Formula  Space group  System  Functional  Remark  Result  experiment
Cu2HgSiSe2Te2  Fmm2  neutral Si vacancy, 32-atom cell, from the pure elements  DFT-LDA  doubtful: it includes the strain energy of another functional's geometry  formation enthalpy 2.0 eV  -
Sb$_2$SSe$_2$  R-3m, rhombohedral  nanosheet, 1L  DFT-LDA  -  calculated min. direct gap 0.871 eV  Sb2SSe2 (alloy, Pnma): band gap 1.25 eV (nanostructure, optical absorption)
ScZrS (1 0 0) surface  P4/nmm, tetragonal  9.0 Å slab  r2SCAN+SOC  doubtful: it includes the strain energy of another functional's geometry  specific surface energy 1.5 J m-2  -
(11-20) BaPdSbO6 surface  P312  5.3 Å thick film  BLYP  -  WF 6.4 eV  -
HfZrSe$_2$Te$_2$  P-3m1, trigonal  neutral Hf-on-Zr antisite (Hf$_{Zr}$), 48-atom cell, μ$_i$ = μ$_i$(pure element)  r2SCAN+D3(BJ)  -  formation enthalpy 0.2 eV  -
ZrTa$_2$C$_3$  C2/c, monoclinic  neutral Ta vacancy (V$_{Ta}$) (site 1 of 2), simulation box of 36 atoms  HISS+SOC  -  density of states within about 0.4 eV of the Fermi energy 0.177 states/eV per atom  -
Pb$_3$SnS$_4$  Pmn2$_1$, orthorhombic  Se substitutional on S (Se$_{S}$) (site 2 of 3), 1 out of 16  MACE-MPA-0 (machine-learned potential)  -  substitution energy E$_{sub}$ 0.0 eV  -
ordered Sc$_{0.4}$In$_{0.6}$N (11-20) surface  R3m, rhombohedral  3.5 Å slab  r2SCAN meta-GGA  -  specific surface energy 1.4 J m-2  -
VMo$_4$Ir$_5$  P4/mmm, tetragonal  -  PET-OMAD-S (machine-learned potential)  -  bulk modulus K 302 GPa  -
Hf$_4$Nb$_2$Al$_3$C$_3$  C2/c, monoclinic  In substitutional on Al (In$_{Al}$) (site 2 of 2), 1 out of 6  HSEsol  -  density of states within about 0.4 eV of the Fermi energy 0.269 states/eV per atom  -
Nb$_2$Ru  -  thin film exposing the (001) face, film thickness ~10 Å  HISS  -  calculated band gap E$_g$ 0.0 eV  -
BaAuZnGa$_2$ (1 0 0) surface  I-4m2, tetragonal  9.2 Å slab  PET-OMat-S (machine-learned potential)  -  specific surface energy 0.5 J m-2  -